Computed values

Te2Se (R3m), -2% biaxial strain in the (0001) plane by rev-vdW-DF2 => theoretical Eg 0.41 eV
Ag1 Ca1 O2 (C2/m) by HSE => theoretical Eg 1.26 eV
Hf1 Nb5 (C2/m) by HLE17 => theoretical Eg 0.00 eV
As1 In4 P1 Sb2 (P-4m2) by WC => theoretical Eg 0.00 eV
double perovskite Ba2ScNbO6 (Fm-3m) by HISS => theoretical Eg 4.98 eV
S1 Se1 Zr1 (P3m1), at p = 1.5 GPa by TASK => theoretical Eg 1.16 eV [expt.: S1 Se1 Zr1 (alloy, P-3m1) at ambient pressure: band gap = 1.32 eV (optical absorption)]
Ir5 Ta1 (P2/m) by LAK => theoretical Eg 0.00 eV
Al2CO (I-42d), +2% uniaxial strain along [100], other dimensions held by HSE => theoretical Eg 2.86 eV
KTlIn2F4 (Pm) by HSE => theoretical Eg 1.38 eV
Co1 Mo1 Ru4 (R3) by HSE => theoretical Eg 0.00 eV
Cd1 Ni6 V1 (P4/mmm) by N12 => theoretical Eg 0.00 eV
O6 Pb1 Sn1 Ti2 (R3m) by WC (remark: doubtful: the cells may differ in a second way, such as a distortion that only some of them made, so their differences needn't come from the stated change) => theoretical Eg 1.67 eV
Ga1 Re1 (P2_13) by LDA => theoretical Eg 0.00 eV
Sn2SiS2Se4 (P3m1) by HSE06+D3 => theoretical Eg 0.82 eV
Ba2 O6 Pb1 Zr1 (Fm-3m), uniaxial [111] strain of -1% by PBEsol0 => theoretical Eg 4.58 eV
cubic perovskite KTaO3, uniaxial [001] strain of +1.2% by HSE => theoretical Eg 3.53 eV [expt.: unstrained KTaO3 (perovskite, Pm-3m): band gap = 3.5 eV (approximate)]
thortveitite (Sc2Si2O7) (C2/m), +2.4% biaxial strain in the (001) plane by DD-r2SCANH => theoretical Eg 7.86 eV
B2 Ba2 Cd1 O6 (C2/m), uniaxial [010] strain of +3% by r2SCAN+rVV10 => theoretical Eg 4.03 eV
Au1 Pr1 Si1 (P6_3mc) by HSE => theoretical Eg 0.00 eV
AgAlTe2 (I-42d) by r2SCAN+D3(BJ) => theoretical Eg 1.77 eV [expt.: band gap = 2.27 eV (300 K, room-temperature measurement quoted from Tell et al.)]
Hf3ZrV2N6 (P-6m2), on the lattice of Hf3ZrNb2N6 by SCAN => theoretical Eg 0.00 eV
Co1 Si1 Sr1 (P4/nmm) by HISS+SOC => theoretical Eg 0.00 eV
Sr2PtAl (R3m), -1% uniaxial strain along [11-20] by r2SCAN+SOC => theoretical Eg 0.00 eV
NaGeAs (P63mc) by r2SCANh => theoretical Eg 0.93 eV